Computed values

Measurements on Rb3Nb2AsSe11 (Cc) find a volume of 29.12 Å³/atom (diffraction). At the optB86b-vdW level, Rb₃Nb₂AsSe₁₁ (space group Cc) shows a volume per atom of 29 Å³ per atom.
Experiment gives CoCO3 (R-3c) a formation enthalpy of -716 kJ/mol, or -1.48 eV/atom (hexagonal). At the HSEsol level, CoCO3 (space group R-3c) shows an E_f of -1.6 eV/atom.
As measured, NaCl (Fm-3m) has a zone-centre LO phonon of 264 cm⁻¹ (cubic). According to B3LYP, sodium chloride has a highest phonon frequency as q → 0 including the nonanalytic term of 248 cm-1 and a zone-center LO phonon frequency of 248 cm-1.
As measured, Y3Fe5O12 (Ia-3d) has a volume of 11.79 Å³/atom (diffraction). According to vdW-DF2, Y3Fe5O12 (space group Ia-3d) has a volume per atom of 13 Å³ per atom.
As measured, AlO(OH) (Pnma) has a shear modulus of 117.2 GPa (by Brillouin spectroscopy, on a single crystal). According to r²SCANh, diaspore (aluminium oxyhydroxide) has a shear modulus of a randomly oriented polycrystal of 124 GPa, a Young's modulus of a randomly oriented polycrystal of 294 GPa, a Poisson coefficient ν in the isotropic approximation of 0.189, a c11 of 351 GPa, a c12 of 97.3 GPa and a c13 of 72.3 GPa.
At the DFT-LDA level, alunite (KAl₃(SO₄)₂(OH)₆) shows a bulk modulus of 80 GPa.
At the PBE+U level, FeTe₂O₅Br (space group P2₁/c) shows a cell parameter a of 13.668 Å, a b of 6.707 Å, a c-axis length of 14.687 Å and a lattice parameter β of 108.23 degrees.
At the revPBE+D3 level, kagome-staircase nickel orthovanadate (remark: D3 may have made this false) shows a shear modulus of a randomly oriented polycrystal of 63.4 GPa, a Young's modulus of a randomly oriented polycrystal of 166 GPa, a Poisson coefficient ν in the isotropic approximation of 0.306, a c11 of 222 GPa, a c12 of 101 GPa and a c13 of 98.9 GPa.
At the HSE06+D3 level, CeRu4Sb12 (space group Im-3) shows a volume per atom of 22 Å³ per atom.
According to MS2, Rb4Ge(P2S6)2 (space group C2/c) has a cell parameter a of 12.576 Å, a b of 8.239 Å, a c-axis length of 23.835 Å and a lattice parameter β of 101.17 degrees.
According to B3LYP, alpha-bismuth triborate (space group C2) (remark: it relaxed far from the starting structure) has a calculated minimum direct energy gap of 6.00 eV.
In experiments on TiNi (P21/m), the volume is 13.68 Å³/atom (diffraction). At the OFR2 level, B2 nitinol (space group Pm3̄m) shows a volume per atom of 13 Å³ per atom.
According to BEEF-vdW, ytterbium phosphate (space group I4₁/amd) has a calculated bandgap energy of 0.0 eV.
Experimentally, MgV2O6 (C2/m) has a volume of 11.28 Å³/atom (diffraction). According to DFT (PBEsol), brannerite-type magnesium metavanadate has a volume per atom of 11 Å³ per atom.
According to DFT (PBEsol), pyrite-type nickel disulfide (remark: in its own antiferromagnetic order) has a net magnetic moment μ of 0.0 μB per atom.
Experimentally, NiS (NiAs type, P63/mmc) has an ordered moment of 1.7 μB (for Ni, low-temperature phase, approximate). At the HSE06 hybrid DFT level, millerite (nickel(II) sulfide) shows a spin moment of nickel of 1.21 μ_B.
Measurements on Be4B (P4/nmm) find a formation enthalpy of -18.8 kcal/mol, or -0.163 eV/atom (298 K). At the PBE0 level, Be4B (space group P4/nmm) shows an E_f of 0.0 eV/atom.
At the vdW-DF2 level, C15 YFe₂ (space group Fd3̄m) shows an E_f of -0.1 eV/atom.
As measured, VPt3 (phase not stated) has an ordered moment of 1 μB (for V, 1.7 K, atomically ordered). At the DFT (PBEsol) level, D022 VPt₃ (space group I4/mmm) shows a spin moment of vanadium of 0.48 μ_B.
Measurements on LaCuOS (P4/nmm) find a band gap of 3.1 eV. According to r²SCAN0, lanthanum copper oxysulfide (space group P4/nmm) has a calculated bandgap energy of 3.9 eV.
Experiment gives Ni2B (I4/mcm) a formation enthalpy of -63.8 kJ/mol (tetragonal, 298 K). At the r²SCAN+D4 level, Ni2B (space group I4/mcm) shows an E_f of -0.3 eV/atom.
At the r²SCANh level, powellite (calcium molybdate) shows a highest phonon frequency as q → 0 including the nonanalytic term of 937 cm-1.
Experimentally, CaZrO3 (Pnma) has a formation enthalpy of -1767 kJ/mol (298 K, Kubaschewski's thermochemical tables). At the RPBE level, orthorhombic calcium zirconate (space group Pnma) shows an E_f of -3.1 eV/atom.
According to DFT (PBE), alpha-lithium orthoborate (remark: of the electrons alone, at long wavelengths) has a real part of the refractive index of 1.62 and a Δn of 0.0805.
In the lab, Sb2Se3 (Pnma) shows a = 11.77, b = 3.962, c = 11.62 Å (diffraction, on the paper's own axes). According to RPBE, orthorhombic antimony triselenide (space group Pnma) (remark: it relaxed far from the starting structure) has a cell parameter a of 17.142 Å, a b of 4.072 Å and a c-axis length of 11.322 Å.
In experiments on NdB6 (Pm-3m), a = 4.11 Å (CaB6 type (D21)). At the B3LYP level, NdB6 (space group Pm-3m) shows a cell parameter a of 4.141 Å.
At the DFT-LDA level, pseudobrookite magnesium dititanate shows a c33 of 276 GPa, a c44 of 84.1 GPa and a c66 of 52.2 GPa.
At the rev-vdW-DF2 level, MgCu2-type CaAl₂ shows a c33 of 116 GPa, a c44 of 41.2 GPa and a c66 of 41.2 GPa.
At the vdW-DF-cx level, hcp lutetium shows a net magnetic moment μ of 0.0 μB per atom.
At the r²SCAN0 level, β-Ag2Te (space group P21/c) shows a calculated minimum direct energy gap of 0.90 eV.
In the lab, InVO4 (Cmcm) shows a bulk modulus of 69 GPa (CrVO4-type). According to r²SCAN+D3, Reuss's bound, as under hydrostatic pressure, InVO4 (space group Cmcm) has a bulk modulus of 81 GPa.
When Cs2ZnGe3Te8 (P212121) is measured, the band gap is 1.07 eV (orthorhombic). At the B3LYP level, Cs₂ZnGe₃Te₈ (space group P2₁2₁2₁) (r2SCAN+rVV10 optimized structure) (remark: it relaxed far from the starting structure) shows a calculated bandgap energy of 1.5 eV.